{"compound": "Pt3Co2", "space_group": "Cmmm", "method": "r2SCAN meta-GGA", "total magnetic moment per atom [Bohr magnetons per atom]": 1.1}
{"compound": "PtNi15", "space_group": "P-6m2", "method": "DFT (PBEsol)", "total magnetic moment per atom [Bohr magnetons per atom]": 0.6}
{"compound": "Cd2FeHgTe4", "space_group": "Pmm2", "method": "HISS", "total magnetic moment per atom [Bohr magnetons per atom]": 0.0}
{"compound": "Fe3Sn2", "space_group": "R-3m", "system": "+3% [0001] uniaxial strain", "method": "DFT (PBEsol)", "total magnetic moment per atom [Bohr magnetons per atom]": 1.2, "observed": "unstrained Fe3Sn2 (R-3m): net moment 1.18 μB/atom (roughly, at 5 K)"}
{"compound": "Sc8Mn3SnN2", "space_group": "Amm2", "system": "keeping the Sc8SnGe3N2 lattice", "method": "HSE06 hybrid DFT", "total magnetic moment per atom [Bohr magnetons per atom]": 0.6}
{"compound": "Cs2FeSe2", "space_group": "Ibam", "method": "HSE06 hybrid DFT", "total magnetic moment per atom [Bohr magnetons per atom]": 0.8}
{"compound": "FeIr3", "space_group": "Pm-3m", "system": "+0.8% [001] uniaxial strain", "method": "PBEsol+SOC", "total magnetic moment per atom [Bohr magnetons per atom]": 0.0}
{"compound": "HFeOSe", "space_group": "Pm", "system": "(010) plane strained biaxially by -3%", "method": "revTPSS", "total magnetic moment per atom [Bohr magnetons per atom]": 0.1}
{"compound": "MgCoIrSn", "space_group": "F-43m", "system": "(110) plane strained biaxially by -3%", "method": "HLE17", "total magnetic moment per atom [Bohr magnetons per atom]": 0.2}
{"compound": "Cr2NiCu", "space_group": "P4/mmm", "system": "keeping the Cr2PtCu lattice", "method": "EV93", "total magnetic moment per atom [Bohr magnetons per atom]": 0.0}
{"compound": "FePSe", "space_group": "Immm", "method": "MS0", "total magnetic moment per atom [Bohr magnetons per atom]": 0.4}
{"compound": "Co8Sn", "space_group": "I4/mmm", "system": "magnetic ordering: ferromagnetic", "method": "DFT (PBEsol)", "total magnetic moment per atom [Bohr magnetons per atom]": 1.2}
{"compound": "Ti4FeAl2O", "space_group": "P-3m1", "method": "DFT (PBEsol)", "total magnetic moment per atom [Bohr magnetons per atom]": 0.0}
{"compound": "InMn2Rh3", "space_group": "P4/mmm", "method": "DFT-LDA", "total magnetic moment per atom [Bohr magnetons per atom]": 1.4}
{"compound": "wolframite-type NiMoO4", "space_group": "P2/c", "system": "-3% biaxial strain in the (001) plane", "method": "HSE06 hybrid DFT", "total magnetic moment per atom [Bohr magnetons per atom]": 0.3}
{"compound": "TaNi7", "space_group": "Fm-3m", "system": "+1.5% [110] uniaxial strain", "method": "DFT (PBEsol)", "remark": "doubtful", "total magnetic moment per atom [Bohr magnetons per atom]": 0.1}
{"compound": "Cr2Ti3Hf2N7", "space_group": "R3m", "method": "DFT (PBEsol)", "total magnetic moment per atom [Bohr magnetons per atom]": 0.3}
{"compound": "Co3Ni2Si5", "space_group": "P4/mmm", "method": "r2SCAN meta-GGA", "total magnetic moment per atom [Bohr magnetons per atom]": 0.2}
{"compound": "UCoSb2", "space_group": "P4/nmm", "method": "DFT (PBEsol)", "remark": "not the ground state", "total magnetic moment per atom [Bohr magnetons per atom]": 0.5}
{"compound": "Ba2CoF6", "space_group": "I4/mmm", "method": "r2SCAN meta-GGA", "total magnetic moment per atom [Bohr magnetons per atom]": 0.3}
{"compound": "Co2PtSnGe", "space_group": "Amm2", "system": "at 6 GPa", "method": "MS-PBEl", "total magnetic moment per atom [Bohr magnetons per atom]": 0.0}
{"compound": "Ba6NiMn", "space_group": "P-31c", "method": "PBEsol+SOC", "remark": "not the ground state", "total magnetic moment per atom [Bohr magnetons per atom]": 0.4}
{"compound": "CuCo7", "space_group": "P-6m2", "method": "r2SCAN meta-GGA", "total magnetic moment per atom [Bohr magnetons per atom]": 1.6}
{"compound": "NiOF3", "space_group": "C2/m", "system": "uniaxially strained by -2.4% along [010], zero transverse strain", "method": "HSE06 hybrid DFT", "remark": "doubtful: the run may have ended in a false, metastable or unconverged electronic or spin state", "total magnetic moment per atom [Bohr magnetons per atom]": 0.4}
{"compound": "In2CuTiS4", "space_group": "Amm2", "system": "keeping the In2CuMnS4 lattice", "method": "HSEsol", "total magnetic moment per atom [Bohr magnetons per atom]": 0.1}
{"compound": "UNCl", "space_group": "P4/nmm", "method": "HSE06 hybrid DFT", "total magnetic moment per atom [Bohr magnetons per atom]": 0.7}
{"compound": "Rb2MgMnF6", "space_group": "Fm-3m", "system": "ferromagnetic (111) planes stacked antiferromagnetically", "method": "r²SCAN-L", "total magnetic moment per atom [Bohr magnetons per atom]": 0.0}
{"compound": "La2Rh4FeBi3", "space_group": "P-4m2", "method": "HSE06 hybrid DFT", "remark": "not the ground state", "total magnetic moment per atom [Bohr magnetons per atom]": 0.3}
{"compound": "Zn2SbNi3O8", "space_group": "R-3m", "method": "HSE06 hybrid DFT", "remark": "not the ground state", "total magnetic moment per atom [Bohr magnetons per atom]": 0.4}
{"compound": "Zr2MnPt9", "space_group": "P4/mmm", "method": "r²SCAN+SOC", "total magnetic moment per atom [Bohr magnetons per atom]": 0.4}
{"compound": "UCu2Si2", "space_group": "I4/mmm", "method": "PBEsol+SOC", "total magnetic moment per atom [Bohr magnetons per atom]": 0.4, "observed": "saturation moment per atom 0.31 μB (single crystal, 4.2 K, magnetisation)"}
{"compound": "Fe4Mn3Ni", "space_group": "Pmmm", "method": "DFT (PBEsol)", "total magnetic moment per atom [Bohr magnetons per atom]": 1.5}